Computed values

Calculations on n-type conduction in CuGaSnSe4 (No. 82) with HSE06 with spin–orbit coupling yield a thermoelectric power (TEP) at 600 K with doping of 1e+18 per cubic centimetre of -369 μV K⁻¹, a thermoelectric power (TEP) at 600 K with doping of 1e+19 per cubic centimetre of -192 μV K⁻¹ and a thermoelectric power (TEP) at 600 K with doping of 1e+20 per cubic centimetre of -110 μV K⁻¹.

With r2SCAN, we obtain for CaAl4O7 (C2/c) a Fröhlich binding energy for holes of 440 meV and an electron polaron binding energy (Fröhlich model) of 162 meV.

Calculations on Sr2Cu3O4Cl2 (No. 139) with PBEsol+U (remark: without LO-TO splitting) yield a highest Γ-point phonon frequency of 617 cm-1.

In experiments on Ta4AlC3 (P63/mmc), the highest zone-centre phonon is 685 cm⁻¹ (α, highest Raman-active mode, E1g, Raman spectroscopy). Calculations on Ta4AlC3 MAX phase with r2SCAN (remark: without LO-TO splitting) yield a highest Γ-point phonon frequency of 678 cm-1.

Calculations on Sr2InGaS5 (No. 36) with HSE06 yield an electronic dielectric constant of 5.26, an index of refraction (n) of 2.29, a Δn of 0.097, a reflectance in the transparent region below the gap of 0.154 and an electronic polarizability of 29.5 Å³ per formula unit.

Calculations on holes in the valence band of BaIn (No. 63) with r2SCAN with spin–orbit coupling (remark: The undoped crystal's own electrons and holes change the coefficient by 10 μV/K or more up to 10²¹ per cm³ at 300 K, up to 10²¹ at 600 K and up to 10²¹ at 900 K, and the second set's often at heavier doping and lower temperature too. Those values, of which some even have their sign reversed, hang on the overlap, and on giving electrons and holes the same relaxation time. r2SCAN can close a real gap. HSE06 gives these bands no gap) yield a thermoelectric power (TEP) at 600 K with doping of 1e+18 per cubic centimetre of -2 μV K⁻¹, a thermoelectric power (TEP) at 600 K with doping of 1e+19 per cubic centimetre of -2 μV K⁻¹, a thermoelectric power (TEP) at 600 K with doping of 1e+20 per cubic centimetre of -1 μV K⁻¹ and a thermoelectric power (TEP) at 600 K with doping of 1e+21 per cubic centimetre of -1 μV K⁻¹.

Calculations on BaMgTe2O7 (No. 40) with r2SCAN (remark: signs depend on the cell's orientation) yield an electro-optic tensor element r23 of 1.58 pm/V, an electro-optic tensor element r13 of 1.55 pm/V, an electro-optic tensor element r33 of 1.32 pm/V, an electro-optic tensor element r51 of 0.94 pm/V and an electro-optic tensor element r42 of 0.54 pm/V.

Calculations on Sr2ZrSnO6 (No. 14) with r2SCAN yield a max. polar LO freq. of 728 cm-1.

Experimentally, LiBiO2 (Ibam) has a volume of 14.51 Å³/atom (diffraction). Calculations on LiBiO2 (No. 72) with r2SCAN+rVV10 yield a cell volume per atom of 14.0 Å3/atom.

With r2SCAN with spin–orbit coupling, we obtain for holes in NaLiSe (Pnma) a highest power factor normalised by the relaxation time at 300 K of 7.8 ×10¹⁰ W/(m K² s), a highest power factor normalised by the relaxation time at 600 K of 21 ×10¹⁰ W/(m K² s) and a highest power factor normalised by the relaxation time at 900 K of 33 ×10¹⁰ W/(m K² s).

Calculations on Mg2Al3CrS8 (No. 166) (at 300 K) with r2SCAN yield a cubic anharmonic force as a percentage of the harmonic force at classical thermal displacements of 16, a four-phonon percentage of the total scattering rate of heat-carrying phonons of 4 and a coherence contribution to lattice thermal conductivity in percent of 3.

With r2SCAN, we obtain for marcasite CrSb2 a √⟨u_a²⟩ of Cr at 298 K of 0.081 angstrom, a root mean square displacement (RMSD) of Cr along the crystallographic b axis at 298 K of 0.079 angstrom, a r.m.s. amplitude of thermal vibration of Cr along the c-axis at T = 298 K of 0.087 angstrom, a √⟨u_a²⟩ of Sb at 298 K of 0.083 angstrom, a root mean square displacement (RMSD) of Sb along the crystallographic b axis at 298 K of 0.084 angstrom and a r.m.s. amplitude of thermal vibration of Sb along the c-axis at T = 298 K of 0.094 angstrom.

Calculations on KNOF2 (Pnma) with r2SCAN yield a 1D u_rms(K) at 298 K of 0.159 angstrom, a 1D u_rms(N) at 298 K of 0.173 angstrom, a 1D u_rms(O) at 298 K of 0.203 angstrom and a 1D u_rms(F) at 298 K of 0.178 angstrom.

With r2SCAN, we obtain for Ba3TiO5 (No. 140) (remark: has imaginary modes) an electronic dielectric constant of 3.90, an index of refraction (n) of 1.98, a Δn of 0.021, a reflectance in the transparent region below the gap of 0.107, an electronic polarizability of 18.6 Å³ per formula unit and a max. polar LO freq. of 797 cm-1.

With HSE06 with spin–orbit coupling, we obtain for HgCd2Te3 (No. 36) a σ/τ at zero doping and T = 600 K of 0.0017 ×10¹⁸ per Ω m s and a σ/τ at zero doping and T = 900 K of 0.037 ×10¹⁸ per Ω m s.

Calculations on TaCrP (No. 62) with r2SCAN yield a √⟨u_a²⟩ of Ta at 298 K of 0.054 angstrom, a root mean square displacement (RMSD) of Ta along the crystallographic b axis at 298 K of 0.057 angstrom, a r.m.s. amplitude of thermal vibration of Ta along the c-axis at T = 298 K of 0.054 angstrom, a √⟨u_a²⟩ of Cr at 298 K of 0.054 angstrom, a root mean square displacement (RMSD) of Cr along the crystallographic b axis at 298 K of 0.056 angstrom and a r.m.s. amplitude of thermal vibration of Cr along the c-axis at T = 298 K of 0.053 angstrom.

With r2SCAN+rVV10, we obtain for CuIn3P2Te2 (No. 115) a phonon cut-off frequency ν_max of 328 cm-1, a highest LO phonon frequency at Γ of 320 cm-1, an arithmetic mean of the phonon frequencies of 161 cm-1, a T_D derived from the average phonon frequency of 308 K, a width of the widest forbidden frequency range between phonon bands of 104 cm-1 and a phonon zero-point energy E_ZP of 29.9 meV atom⁻¹.

Calculations on Ca5MnO6 (No. 12) with r2SCAN+U yield a √⟨u_a²⟩ of O at 298 K of 0.077 angstrom, a root mean square displacement (RMSD) of O along the crystallographic b axis at 298 K of 0.078 angstrom and a r.m.s. amplitude of thermal vibration of O along the c-axis at T = 298 K of 0.078 angstrom.

Calculations on tetragonal Lu2Ge2O7 with r2SCAN yield a max. thickness-shear k² of 0.1 %, a maximum e_31,f of a clamped film of 0.11 C/m² and a max. energy harvesting FoM of 0.1 GPa.

With r2SCAN, we obtain for FeTiTe (No. 216) (at 300 K) an ω at 50% κ_ph accumulation of 88 cm-1 and an ω at 90% κ_ph accumulation of 225 cm-1.

With r2SCAN with spin–orbit coupling, we obtain for HgZnS2 (No. 115) (remark: The undoped crystal's own electrons and holes change the coefficient by 10 μV/K or more up to 10¹⁸ per cm³ at 900 K, and the second set's often at heavier doping and lower temperature too. Those values hang on the gap, and on giving electrons and holes the same relaxation time. r2SCAN usually makes a gap too narrow. HSE06 gives these bands a gap of 1.54 eV) a relaxation-time-normalized electrical conductivity of the undoped crystal parallel to the a axis at 600 K of 0.00075 ×10¹⁸ per Ω m s, a relaxation-time-normalized electrical conductivity of the undoped crystal parallel to the a axis at 900 K of 0.025 ×10¹⁸ per Ω m s, a c-axis electrical conductivity per relaxation time σ/τ of the undoped material at 600 K of 0.00064 ×10¹⁸ per Ω m s and a c-axis electrical conductivity per relaxation time σ/τ of the undoped material at 900 K of 0.022 ×10¹⁸ per Ω m s.

Calculations on La3Ru (Pnma) with r2SCAN yield a superconducting Tc (mu* = 0.10) of 6.8 K and a superconducting Tc (mu* = 0.16) of 4.9 K.

With r2SCAN, we obtain for LaPS (No. 62) (at 300 K) a frequency ω at which the normalized cumulative κ_L of 100 nm grains reaches 50% of 74 cm-1 and a frequency ω at which the normalized cumulative κ_L of 100 nm grains reaches 90% of 152 cm-1.

Calculations on AgGa2AsSe2 (I-4m2) with r2SCAN+rVV10 and r2SCAN yield a C11 of 110 GPa, a C12 of 29.1 GPa, a C13 of 52.6 GPa, a C33 of 95.8 GPa, a C44 of 22.6 GPa and a C66 of 15.2 GPa.